DFT results

formula & symmetry & theory & remark & total magnetic moment per atom [μB per atom] & measured \\
\hline
schafarzikite (FeSb$_{2}$O$_{4}$) & - & revTPSS & in its own antiferromagnetic order & 0.00 & - \\
monoclinic Mo$_{2}$S$_{3}$ (molybdenum sulfide) & P2$_{1}$/m, #11 & OFR2 & - & 0.00 & - \\
Cr5Si3 & I4/mcm & vdW-DF2 & - & 0.00 & - \\
CsMnBr3 & P63/mmc & rev-vdW-DF2 & in its own antiferromagnetic order & 0.00 & - \\
spinel FeV$_{2}$O$_{4}$ & - & PBE+D3 & D3 may have made this false & 0.00 & saturation moment per atom 0.151 μB (spinel) \\
B2 CoAl & - & RPBE & - & 0.00 & - \\
Cs2CuCl4 & Pnma & AM05 & in its own antiferromagnetic order & 0.00 & Cs2CuCl4 (tetragonal layered, I4/mmm): saturation moment per atom 0.1557 μB (in the basal plane, 2 K, SQUID magnetization) \\
L12 CrPt3 & Pm-3m & GGA-PBEsol & - & 0.66 & saturation moment per atom 0.63 μB (spontaneous magnetization) \\
β-Ti$_{3}$Au & Pm$\bar{3}$n, #223 & vdW-DF-cx & - & 0.00 & - \\
orthorhombic Fe$_{2}$TiO$_{4}$ (iron titanium oxide) & Imma, #74 & PBE0 & - & 0.00 & Fe2TiO4 (spinel, Fd-3m): saturation moment per atom 0.0514 μB \\
orthorhombic EuMnO$_{3}$ (europium manganese oxide) & Pnma, #62 & optB88-vdW & - & 0.63 & - \\
B1 CeS & - & GGA-PBEsol & - & 0.00 & - \\